formula	symmetry	system	functional	remark	result	lab value
Cu2MnIn	No. 225	-	vdW-DF-cx	-	spin moment of Mn 3.55 μB	-
Na2Ga2GeS6	Fdd2	on the r2SCAN structure	QSGW with the vertex	-	calculated least direct gap 4.84 eV	band gap 3.1 eV (orthorhombic)
gadolinium copper oxide	No. 139	on the r2SCAN structure	r2SCAN with independent particles and r2SCAN's gap	-	electronic permittivity 7.40	electronic permittivity 5.9 (single crystal, in the basal plane, 300 K, infrared reflectance)
KV4O10	No. 63	-	r2SCAN meta-GGA	-	lattice constant a 3.643 Å; lattice constant b 11.477 Å; lattice constant c 19.014 Å	a = 3.678, b = 11.612, c = 18.633 Å (diffraction, on the paper's own axes)
ZrSeS	No. 156	-	r2SCAN-L	-	volume 25.2 Å³/atom	-
PtPb	No. 194	-	r2SCAN meta-GGA	-	cohesive energy 4.53 eV per atom	-
cubic boron nitride	-	on the r2SCAN structure	r2SCAN with independent particles and r2SCAN's gap, at 589 nm	-	refractive index 2.12; birefringence 0.000	refractive index 2.117 (zincblende, visible range); BN (hexagonal layered (hBN), P63/mmc): size of the birefringence 0.9 (single crystal, at 250 nm, optically negative, imaging spectroscopic ellipsometry)
CeNi2Al3	P6/mmm	-	DFT (PBE)	-	energy of formation -0.60 eV/atom	-
CsYCdSe3	No. 63	-	vdW-DF-cx	-	volume 30.5 Å³/atom	volume 30.91 Å³/atom (153 K, diffraction)
Mn4Nb2O9	No. 165	on the r2SCAN+D4 structure	HSE06 hybrid DFT	on the structure from r²SCAN+D4	electronic permittivity 4.75	-
rock-salt TmTe	Fm-3m	4f electrons in the valence	RPBE	without LO-TO splitting	top optical phonon 108 cm-1	zone-centre TO phonon 115 cm⁻¹ (IR reflectivity)
vacancy-ordered double perovskite cesium hexaiodotellurate(IV)	-	-	BEEF-vdW	-	volume 51.0 Å³/atom	-
iseite (Mn2Mo3O8)	-	-	HSEsol	-	lattice constant a 5.720 Å; lattice constant c 10.220 Å	a = 5.801, c = 10.273 Å (298 K, X-ray powder diffraction)
rock-salt AgBr	Fm-3m	-	r2SCAN+D4	-	static permittivity 11.6	static permittivity 13.1 (at 2 MHz)
α-sodium metathioantimonite	-	-	vdW-DF3-opt2	-	calculated band gap 0.60 eV	optical gap 1.73 eV (at room temperature, by diffuse reflectance, on a powder)
CdI2-type stannic selenide	-	-	revPBE+D3	-	energy of formation -0.37 eV/atom	formation enthalpy -125 kJ/mol (298 K)